DFT results

When ZnInGaTeS3 [P1] is calculated with r²SCAN+D3(BJ), the V/N is 24.5 Å^3/atom.

When ordered In0.5Al0.5P0.75As0.25 [Fmm2] is calculated with rev-vdW-DF2, the V/N is 24.1 Å^3/atom.

When Al2Bi5In4P [P3m1] is calculated with rVV10, the V/N is 35.7 Å^3/atom.

When Sn5S4Te [R-3m] is calculated with HISS, the V/N is 25.7 Å^3/atom.

When YNiGa2Al4 [P4/mmm] is calculated with r2SCAN, the V/N is 17.2 Å^3/atom.

We ran HSE06 on Al4N3P [P3m1] (at 9 GPa) and found that its V/N is 11.8 Å^3/atom.

We ran PET-OMat-S+D3(BJ) (machine-learned potential) on AuClS [P-1] and found that its V/N is 23.6 Å^3/atom.

When BaBiSe3 [C2/m] is calculated with LDA, the V/N is 32.8 Å^3/atom. Experimentally, BaBiSe3 (P212121) has a volume of 30.14 Å³/atom (diffraction).

When AuBrS2 [C2221] is calculated with PET-OMat-S+D3(BJ) (machine-learned potential), the V/N is 25.9 Å^3/atom.

We ran HSE06 on C3Ge4Si2Sn3 [Cm] and found that its V/N is 18.7 Å^3/atom.

We ran HSE06 on SrAg3AlGa [P63/mmc] and found that its V/N is 21.1 Å^3/atom.

When Al2GaP2Sb [I-4m2] (4 GPa) is calculated with PBEsol+D3, the V/N is 21.8 Å^3/atom.

When Fe2O3 [R-3c] is calculated with PET-OMat-S (machine-learned potential), the V/N is 10.6 Å^3/atom. Experiment gives it a volume of 10.06 Å³/atom (diffraction).

When CaPt3Y2 [P4/mmm] is calculated with PBEsol, the V/N is 20.6 Å^3/atom.

We ran PET-OMAD-S (machine-learned potential) on Ga2PtSiSr [I4mm] and found that its V/N is 19.4 Å^3/atom.

We ran r²SCAN+D3(BJ) on BiK2Rb [Fm-3m] and found that its V/N is 39.1 Å^3/atom.

We ran PBEsol on BeMg3Te4 [Cm] (under uniaxial strain of -1.5% in the [010] direction) and found that its V/N is 30.0 Å^3/atom.

When LaNaTe2 [R-3m] is calculated with OFR2, the V/N is 33.3 Å^3/atom.

When Pd2SbSc [I4/mmm] is calculated with PBEsol, the V/N is 17.3 Å^3/atom.

When ordered LaP0.5Sb0.5 [P4/mmm] is calculated with LDA, the V/N is 29.8 Å^3/atom.

We ran HSE06 on CaIn2O6Sn [R3] (12 GPa) and found that its V/N is 12.1 Å^3/atom.

When Nb2PdSi2 [Immm] is calculated with r2SCAN, the V/N is 15.2 Å^3/atom.

When LaLi3P2 [P-3m1] is calculated with LDA, the V/N is 16.9 Å^3/atom.

We ran PBEsol on La2O3 [R-3] and found that its V/N is 18.5 Å^3/atom. In the lab, La2O3 (Ia-3) shows a volume of 18.62 Å³/atom (diffraction).

When AsAuRb2 [Cmcm] is calculated with PET-OMAD-S+D3(BJ) (machine-learned potential), the V/N is 29.0 Å^3/atom.

We ran PBEsol on ordered CsBaAs0.5Sb0.5 [P4mm] (2 GPa) and found that its V/N is 41.5 Å^3/atom.

When AuKNa2O2 [Pnnm] is calculated with r²SCAN50+SOC, the V/N is 17.3 Å^3/atom. When it is measured, the volume is 18.71 Å³/atom (diffraction).

We ran optB86b-vdW on GaIn2N4Y [P-42m] and found that its V/N is 15.2 Å^3/atom.

When Bi3GaHf2 [P-4m2] (ε_biax = -4.5% in the (001) plane) is calculated with AM05, the V/N is 22.0 Å^3/atom.

We ran r2SCAN on Ru3Zn [P-6m2] (ε_biax = -1% in the (10-10) plane) and found that its V/N is 13.4 Å^3/atom.

When Au3SnBi2 [I4/mmm] is calculated with OFR2, the V/N is 24.2 Å^3/atom.

We ran PET-OMat-S (machine-learned potential) on α-cristobalite SiO2 [P41212] (+1% uniaxial strain along [001]) and found that its V/N is 15.5 Å^3/atom. In experiments on unstrained SiO2 (P41212), the volume is 14.27 Å³/atom (296 K, diffraction).